| Formula | Space group | Case | Theory | Remark | Computed lowest direct bandgap [eV] | experimental value |
|---|---|---|---|---|---|---|
| AlInN2 | - | (010)-cut slab, thickness ≈ 12 Å, indices referred to the ordered cell | GGA-PBEsol | - | 1.146 | - |
| ferroelectric NbLiO3 | R3c | - | HSE06@PBE | - | 5.501 | smallest direct gap 3.9 eV (single crystal, 298 K, direct transition) |
| Zn2Hg2S3Se(11-20) slab | P3m1 | 10.2 Å thick layer | GGA-PBE | - | 1.152 | - |
| tetragonal BiOCl | P4/nmm | - | HSE06@PBE | - | 4.108 | smallest direct gap 3.5 eV (298 K, optical absorption) |
| SnPt2S6 | P-31m | - | PBE+D3(BJ) | - | 0.919 | - |
| B1 CsF(110) slab | - | 6.3 Å thick layer | HSE06@PBE | - | 5.984 | - |
| SnSi3 | P3m1 | - | GGA-PBE | doubtful: the gap is so narrow that the bands may be crossed or inverted | 0.102 | - |
| löllingite-type RuAs2(010) slab | - | 15.4 Å thick layer | HSE | doubtful: the step to a band edge, which was taken from another method's bands, may not hold here | 0.977 | - |
| ZnPTe3 | C2/m | - | HSE | - | 1.031 | - |
| SrO | - | (001)-cut slab, ~13 Å thick | HSE03 | - | 3.268 | - |
| InS | P63/mmc | 2D slab, thickness 1 layer | GGA-PBE | - | 2.047 | bulk InS (Pnnm): smallest direct gap 2.44 eV (single crystal, 300 K, optical measurements) |
| As4P3Br3 | Cm | - | HSE06@PBE | - | 0.904 | - |